DFT results

[PBEsol+D3(BJ)] monoclinic BaSrO₄ (space group C2), lattice parameters set to SrCaO₄ values: calculated band gap Eg = 2.62 eV
[DFT-PBEsol] rock-salt BaO: static εr = 108.4 [experiment: static permittivity = 34 (dielectric measurement up to radio frequencies)]
[DFT-PBEsol] rhombohedral ZnMgRbBO₃Br₂ (space group R3): calculated band gap Eg = 4.15 eV
[PET-OMAD-S (machine-learned potential)] orthorhombic Ga₅As₄Sb (space group Imm2): Debye temperature from elastic wave velocities = 298.2 K
[r²SCAN+D3(BJ)] orthorhombic CaO₂ (space group Cmcm): volume per atom = 13.7 Å3/atom
[MACE-MPA-0 (machine-learned potential)] WCo2Ni (space group P4/mmm): elastic constant C44 = 156.5 GPa, ν (Hill average) = 0.277, polycrystalline longitudinal sound velocity = 5.950 km s⁻¹, transverse elastic wave velocity in the polycrystal = 3.305 km s⁻¹, Debye temperature from elastic wave velocities = 483.1 K
[hybrid DFT (HSE06)] rhombohedral Zn₂Mg₂S₃Te (space group R3m): formation energy from the elements = -1.06 eV/atom
[PET-MAD-S 1.6+D3(BJ) (machine-learned potential)] HfTiSi2O8 (space group C222), -1.5% uniaxial strain along [010]: volume per atom = 10.5 Å3/atom
[DFT-PBEsol] orthorhombic SiC (space group I2₁2₁2₁), external pressure of 5 GPa: volume per atom = 10.6 Å3/atom [experiment: SiC (R3m) at ambient pressure: volume = 10.36 Å³/atom (diffraction)]
[optB86b-vdW] tetragonal Rh₅Ti₃ (space group P4/mmm): calculated band gap Eg = 0.00 eV
[DFT (r2SCAN)] Ga2CS (space group I-42d), -3.6% biaxial strain in the (100) plane: volumetric mass density = 5.039 g/cm³, perpendicular strain ε⊥ along the (100) normal = 3.130 %
[hybrid DFT (HSE06)] orthorhombic Ir₂CoScB₂ (space group Cccm), biaxial ε∥ = +1%, (010) plane: volume per atom = 12.1 Å3/atom
[DFT (r2SCAN)] cubic BaSr₃S₄ (space group Pm3̄m) (remark: without LO-TO splitting): maximum zone-center phonon frequency (no LO-TO splitting) = 228 cm-1
[PET-OMAD-S (machine-learned potential)] TiZrTa2Si2 (space group I4mm): elastic constant C44 = 71.16 GPa, ν (Hill average) = 0.359
[DFT (LDA)] tetragonal Pd₅ScS (space group P4/mmm): formation energy from the elements = -0.67 eV/atom
[DFT (r2SCAN)] InGa2P3 (space group Cmc21), +1.2% biaxial strain in the (100) plane: calculated smallest direct gap = 1.470 eV
[PET-OMAD-S (machine-learned potential)] Ag3BiSe4 (space group I-42m): B0 = 52 GPa
[HISS] monoclinic Sn₂SrBa₃S₈ (space group C2): calculated band gap Eg = 4.18 eV
[DFT-PBEsol] trigonal Al₂InP₂As (space group P3m1), biaxial ε∥ = +3%, (101̄0) plane: calculated band gap Eg = 0.39 eV
[PET-OMat-S (machine-learned potential)] Nb2CrZn (space group P4/mmm): B0 = 158 GPa
[PET-MAD-S 1.6 (machine-learned potential)] ScInAl2N4 (space group P-4m2), +1.2% biaxial strain in the (100) plane: volume per atom = 12.8 Å3/atom
[MACE-MPA-0 (machine-learned potential)] monoclinic AlIn₃NP₃ (space group Cm), shear strain of +3.6% between the [001] and [010] directions (remark: without LO-TO splitting): maximum zone-center phonon frequency (no LO-TO splitting) = 489 cm-1
[r²SCAN+rVV10] orthorhombic NiSbSe (space group Pmn2₁), lattice parameters set to CuSbSe values: density of states within about 0.2 eV of the Fermi energy = 0.625 states/eV per atom
[DFT-PBEsol] AgAuCdGeTe4 (space group I-4) (remark: without LO-TO splitting): maximum zone-center phonon frequency (no LO-TO splitting) = 204 cm-1